- CuAgB2Se4 (space group P-1): PET-OMat-S (machine-learned potential) volume 20.4 Å³/atom
- Ba2TiNbO6 (space group Fm-3m), at 6 GPa: DFT (r2SCAN) volume 12.9 Å³/atom
- orthorhombic C2GeSi5 (space group Pmm2): PET-OMat-S (machine-learned potential) volume 15.4 Å³/atom
- tetragonal rubidium tetrachloromanganate(II) (space group I4/mmm): DFT (PBEsol) volume 28.1 Å³/atom; vs experiment: volume = 29.40 Å³/atom (diffraction)